We ran mTASK on Cd4SSe2Te in No. 38 and found that its computed widest gap near the Fermi level is 1.713 eV and its computed gap between filled and empty levels is 1.713 eV.
We ran HSE on the point defect Cu_{Cd} in hexagonal CdTe (1 in every 18 substituted) and found that its computed widest gap near the Fermi level is 1.476 eV and its computed gap between filled and empty levels is 0.000 eV. In the lab, CdTe (P63mc) shows a band gap of 1.47 eV (film, UV-Vis absorption).
When 2H-SnS2 is calculated with DD-RSH-CAM, the computed widest gap near the Fermi level is 2.575 eV and the computed gap between filled and empty levels is 2.575 eV. When it is measured, the band gap is 2.1 eV (n-type).
We ran HSEsol on Sb substituting for Te (next to 2 Cd and 2 Zn) in CdZn3Se2Te2 in Amm2 (1 in 8) and found that its computed widest gap near the Fermi level is 0.360 eV, its computed gap between filled and empty levels is 0.360 eV, its net spin moment of the cell is 1 μB and its largest spin moment on one atom is 0.247 μB.
We ran DFT-LDA on a neutral Sr vacancy in SrTiO3 in R-3c (40-atom cell) and found that its computed widest gap near the Fermi level is 1.941 eV and its computed gap between filled and empty levels is 0.000 eV. In the lab, undoped SrTiO3 (cubic perovskite, Pm-3m) shows a band gap of 3.25 eV.
When the point defect In_{V} in VCs2Br6 in No. 225 (1 in every 4 substituted) is calculated with GGA-PBEsol, the computed widest gap near the Fermi level is 0.318 eV and the computed gap between filled and empty levels is 0.000 eV.
We ran DD-RSH-CAM on the point defect Ge_{Si} in high-temperature BaSiO3 (1 in every 8 substituted) and found that its computed widest gap near the Fermi level is 8.441 eV and its computed gap between filled and empty levels is 8.441 eV.
We ran HSE on GaIn2ScN4 in No. 12 and found that its computed widest gap near the Fermi level is 1.972 eV and its computed gap between filled and empty levels is 1.972 eV.
We ran DD-r²SCANH on the point defect Ge_{In} (site 2 of 2) in monoclinic VInO4 in No. 12 (1 in every 4 substituted) (remark: doubtful) and found that its computed widest gap near the Fermi level is 2.420 eV.
We ran LC-ωPBE on the point defect H_{i}^{0} in antarcticite (CaH12O6Cl2) (42-atom host supercell) (remark: doubtful: the cell's symmetry or starting geometry may have kept it from a lower structure) and found that its computed widest gap near the Fermi level is 7.691 eV, its computed gap between filled and empty levels is 0.000 eV, its net spin moment of the cell is 0.250 μB and its largest spin moment on one atom is 0.006 μB.
When the point defect Si_{As} in MgCaK2As2 in No. 115 (1 in every 8 substituted) is calculated with HSE, the computed widest gap near the Fermi level is 0.918 eV, the computed gap between filled and empty levels is 0.918 eV, the net spin moment of the cell is 1 μB and the largest spin moment on one atom is 0.214 μB.
We ran HSE on S substituting for F in cubic Rb2TiF6 in Fm-3m (1 in 24) (remark: doubtful) and found that its computed widest gap near the Fermi level is 2.351 eV.
We ran GGA-PBEsol on the point defect Se_{Be} in BeO in No. 136 (1 in every 16 substituted) and found that its computed widest gap near the Fermi level is 1.659 eV and its computed gap between filled and empty levels is 1.659 eV. In experiments on undoped BeO (wurtzite, P63mc), the band gap is 10.6 eV.
We ran r²SCAN0 on Sc2MnNiO6 in P21/c (remark: not the ground state) and found that its computed widest gap near the Fermi level is 4.155 eV, its computed gap between filled and empty levels is 4.155 eV and its largest spin moment on one atom is 2.839 μB.
We ran DD-RSH-CAM on the point defect Ga_{Be} in orthorhombic BeSiN2 (1 in every 8 substituted) and found that its computed widest gap near the Fermi level is 4.252 eV, its computed gap between filled and empty levels is 2.260 eV, its net spin moment of the cell is 1 μB and its largest spin moment on one atom is 0.077 μB.
We ran PBEsol+D3(BJ) on the point defect Sn_{Si} in chalcopyrite-type ZnSiP2 (1 in every 8 substituted) and found that its computed widest gap near the Fermi level is 1.201 eV and its computed gap between filled and empty levels is 1.201 eV. As measured, undoped ZnSiP2 (chalcopyrite, I-42d) has a band gap of 2.07 eV (pseudodirect).
When Au substituting for Ag (site 3 of 3) in Ag3Cu3P2S8 in P1 (1 in 6) is calculated with BLYP, the computed widest gap near the Fermi level is 1.065 eV and the computed gap between filled and empty levels is 1.065 eV. Measurements on undoped Ag1.5Cu1.5PS4 (alloy, Pmn21) find a band gap of 2.37 eV (diffuse reflectance).
We ran DD-RSH-CAM on VCaNaO4 in No. 63 and found that its computed widest gap near the Fermi level is 7.648 eV and its computed gap between filled and empty levels is 7.648 eV.
We ran HSE on ZnLa2BaO5 in No. 140 and found that its computed widest gap near the Fermi level is 4.666 eV and its computed gap between filled and empty levels is 4.666 eV. Experimentally, it has an optical gap of 4.7 eV (roughly, from a Tauc plot for an indirect gap, at an unstated temperature, by diffuse reflectance, on a powder).
When the point defect Cl_{Se} (site 3 of 8) in Zn7HgSe8 in No. 6 (1 in every 16 substituted) is calculated with r²SCAN+D3(BJ), the computed widest gap near the Fermi level is 0.968 eV and the computed gap between filled and empty levels is 0.000 eV.
We ran MS-B86bl on NaTl2AlF6 in Fm-3m and found that its computed widest gap near the Fermi level is 4.768 eV and its computed gap between filled and empty levels is 4.768 eV.
We ran GGA-PBEsol on RbBrF2 in No. 166 and found that its computed widest gap near the Fermi level is 2.853 eV and its computed gap between filled and empty levels is 2.853 eV.
When the point defect Ta_{Nb} (6-fold site) in NbSeO5 in No. 1 (1 in every 4 substituted) is calculated with r²SCAN+rVV10, the computed widest gap near the Fermi level is 3.206 eV and the computed gap between filled and empty levels is 3.206 eV.
When the point defect Rh_{W} in WCaO4 in No. 88 (Rh doping level: 12.5%) is calculated with PBEsol0 (remark: doubtful), the computed widest gap near the Fermi level is 2.498 eV.